Calculated properties

With DFT-PBE, we obtain for ordered K<sub>0.5</sub>Li<sub>0.5</sub>MnO<sub>2</sub> (space group Pmm2) a net spin moment of 1.00 μB/atom. With HSE03, we obtain for Al<sub>2</sub>PCl (space group P-6m2) a computed minimum vertical band gap of 1.305 eV. Calculations on HfNbN<sub>2</sub> (space group P4/mmm) with RPBE yield a formation energy of -1.36 eV per atom. With DFT-PBE, we obtain for ZnLa<sub>2</sub>P<sub>2</sub>Te (space group P-6m2) a stiffness matrix element C44 of -1.35 GPa. Calculations on ordered GeS<sub>0.25</sub>Se<sub>0.25</sub>Te<sub>0.5</sub> (space group C2/m) with DFT (LDA) yield a formation energy of -0.18 eV per atom. Calculations on Au<sub>4</sub>CoIn<sub>2</sub>Sn (space group Pmm2) (on the lattice of Au4AgIn2Sn) with DFT-PBE yield a net spin moment of 0.25 μB/atom. With PET-MAD-S 1.6 (machine-learned potential), we obtain for Cs4SnPbCl12 (space group P4/mmm) a formation energy of -1.72 eV per atom. Calculations on Li3N (space group P6/mmm) (+2% biaxial strain in the (0001) plane) with DFT-PBE (remark: doubtful) yield a lowest zone-center optical phonon frequency (negative if imaginary) of 32.65 cm^-1, a mean clamped-ion dielectric constant of 5.904 and a zero-frequency electronic refractive index (directional average) of 2.430. When unstrained Li3N (P6/mmm) is measured, the refractive index is 2.12 (at 589 nm). With r2SCAN+rVV10, we obtain for Ge<sub>2</sub>Bi<sub>2</sub>Se<sub>5</sub> (space group P-3m1) a formation energy of -0.31 eV per atom. With DFT-PBEsol, we obtain for a freestanding sheet of ordered ZrSe<sub>1.5</sub>S<sub>0.5</sub> (on the lattice of Pt2Se3S) a computed VBM–CBM gap of 0.17 eV. Calculations on ordered Mg<sub>0.4</sub>Zn<sub>0.6</sub>O (space group Cm) (-1.2% biaxial strain in the (001) plane) with MACE-MPA-0 (machine-learned potential) yield an atomic volume of 12.2 Å³/atom. With PET-OMat-S (machine-learned potential), we obtain for BiFeO<sub>3</sub> (space group R3c) (-1% biaxial strain in the (0001) plane) (remark: not the ground state) a strain energy of 2.352 meV atom⁻¹ and an average in-plane normal stress (+ tensile, − compressive) of -2.948 GPa. With HSE06@PBE, we obtain for CdCl<sub>2</sub> (space group Pnnm) a computed minimum vertical band gap of 4.159 eV. Experiment gives CdCl2 (R-3m) a band gap of 6.4 eV (single crystal, near-normal-incidence reflectance). With revPBE, we obtain for alpha-quartz GeO<sub>2</sub> a computed minimum vertical band gap of 3.465 eV. Measurements on it find a band gap of 6.6 eV (hexagonal, quartz type). Calculations on TiNbO<sub>4</sub> (space group P-4m2) (on the lattice of AlNbO4) with DFT-PBEsol yield a density of electronic states g(E) within roughly 0.2 eV on either side of the Fermi level of 0.676 states/eV per atom, a spin polarization near E<sub>F</sub> of 86.80 % and a largest atomic spin magnetic moment of 0.463 Bohr magnetons. Calculations on Mg2TiO4 (space group P4122) (-4.5% biaxial strain in the (001) plane) with PET-OMat-S (machine-learned potential) yield a strain energy of 29.33 meV atom⁻¹ and an average in-plane normal stress (+ tensile, − compressive) of -10.01 GPa. With PBE+U, we obtain for CuCoMnO4 (space group Cmcm) a computed E<sub>g</sub> sampled on the k-grid (possibly larger than the full-zone gap, set to 0 when less than 0.1 eV) of 0.00 eV. With GFN1-xTB (tight binding), we obtain for rock-salt AlAs (space group Fm-3m) (remark: without LO-TO splitting) an ω<sub>max</sub>(Γ) of 231 cm^-1. Measurements on AlAs (zinc blende, F-43m) find a highest zone-centre phonon of 363 cm⁻¹ (Raman). Calculations on Ge<sub>2</sub>Si (space group I4/mmm) with DFT-PBEsol (remark: doubtful: it includes the strain energy of another functional's geometry) yield an energy per atom referenced to the P3m1 structure of 336.5 meV atom⁻¹. With DFT-r2SCAN, we obtain for Cu<sub>5</sub>In (space group P-6m2) a density of electronic states g(E) within roughly 0.2 eV on either side of the Fermi level of 0.258 states/eV per atom. Calculations on CuMn4AlSe8 (space group F-43m) with DFT-HSE06 yield a computed VBM–CBM gap of 0.00 eV. With TPSS, we obtain for GeSc2Se2Te2 (space group I-4m2) (remark: doubtful: it includes the strain energy of another functional's geometry) a formation energy of -1.05 eV per atom. With DFT-r2SCAN, we obtain for Cr<sub>6</sub>MoO<sub>12</sub> (space group R-3) a computed E<sub>g</sub> sampled on the k-grid (possibly larger than the full-zone gap, set to 0 when less than 0.1 eV) of 0.74 eV. Calculations on AgAlS2 (space group P3m1) with DFT-PBEsol yield a computed minimum vertical band gap of 1.887 eV. Measurements on AgAlS2 (I-42d) find a band gap of 3.19 eV (the energy of the direct band-edge exciton, at 300 K, by thermoreflectance spectroscopy, on a single crystal). Calculations on Lu<sub>2</sub>MnPtO<sub>6</sub> (space group P2<sub>1</sub>/c) with PBE+U yield a formation energy of -2.75 eV per atom. With DFT-r2SCAN, we obtain for a freestanding sheet of PbI<sub>2</sub> a computed minimum vertical band gap of 3.263 eV. Calculations on PbZn<sub>3</sub>Se<sub>2</sub>Te<sub>2</sub> (space group Pm) with DFT-r2SCAN yield a formation energy of -0.56 eV per atom. Calculations on W<sub>2</sub>MoTe<sub>6</sub> (space group P3m1) with rVV10 yield an orientationally averaged effective hole mass (harmonic average) of 1.387 m0. With rev-vdW-DF2, we obtain for Mn<sub>2</sub>CoNiGe<sub>2</sub> (space group P-6m2) (-1% biaxial strain in the (0001) plane) a net spin moment of 0.93 μB/atom. Calculations on ordered GaTe<sub>0.5</sub>Se<sub>0.5</sub> (space group R3m) with PBE0 yield a computed VBM–CBM gap of 1.43 eV. In experiments on GaTe0.5Se0.5 (alloy, monoclinic, C2/m), the band gap is 1.8 eV (nanostructure, photoluminescence). Calculations on Ge<sub>2</sub>Y<sub>2</sub>Te<sub>5</sub> (space group P-3m1) with DFT (LDA) yield an atomic volume of 29.3 Å³/atom. Calculations on ordered In<sub>0.6</sub>Ga<sub>0.4</sub>P (space group R3m) (-4.5% biaxial strain in the (0001) plane, other dimensions held) with SevenNet-0 (machine-learned potential) yield a strain energy of 47.12 meV atom⁻¹ and an average in-plane normal stress (+ tensile, − compressive) of -7.544 GPa.